| Formula | Symmetry | Case | Functional | Remark | Result | experiment |
|---|---|---|---|---|---|---|
| ordered Ge0.125Si0.875 | P-43m, no. 215 | -1.2% biaxial strain in the (001) plane | Tersoff (force field) | without LO-TO splitting | ω_max(Γ) 537 cm⁻¹ | - |
| ReWSe4 | P-6m2, no. 187 | - | optB88-vdW | - | atomic volume 21.5 Å^3/atom | - |
| InSc2YN4 | P2/m, no. 10 | - | DFT (PBE) | doubtful: it includes the strain energy of another functional's geometry | enthalpy of formation -1.26 eV/atom | - |
| wurtzite GaAs | P63mc | - | AM05 | - | atomic volume 23.2 Å^3/atom | GaAs (F-43m): volume 22.59 Å³/atom (diffraction) |
| In2EuSi2 | P4mm, no. 99 | +1.2% uniaxial strain along [001] | DFT (PBEsol) | - | atomic volume 27.5 Å^3/atom | - |
| manganese silicon nitride | Cm, no. 8 | - | DFT (r2SCAN) | - | largest local spin magnetic moment μ_spin 3.289 μ_B | - |
| silicon(IV) oxide | C2221, no. 20 | +2% uniaxial strain along [001] | WC | - | atomic volume 16.0 Å^3/atom | unstrained SiO2 (C2221): volume 15.08 Å³/atom (diffraction) |
| B2 AgMg | - | +3% uniaxial strain along [110] | EAM (force field) | without LO-TO splitting | ω_max(Γ) 243 cm⁻¹ | - |
| ordered Cd0.125Zn0.875Te | R3m, no. 160 | +2% biaxial strain in the (0001) plane | DFT (r2SCAN) | - | conduction-band effective mass 0.10 mₑ | - |
| Zn7S4Se3 | R3m, no. 160 | R3m order with 43% unlike pairs | PET-OMat-S+D3(BJ) (machine-learned potential) | - | atomic volume 20.8 Å^3/atom | - |
| ordered AlAs0.75Sb0.25 | R3m, no. 160 | at 4 GPa | DFT (PBE) | - | lowest zone-center optical phonon frequency (negative if imaginary) 44.43 cm⁻¹ | - |
| PtMnFeO4 | Imma | - | DFT (r2SCAN) | - | magnetic moment per atom 0.14 μB per atom | - |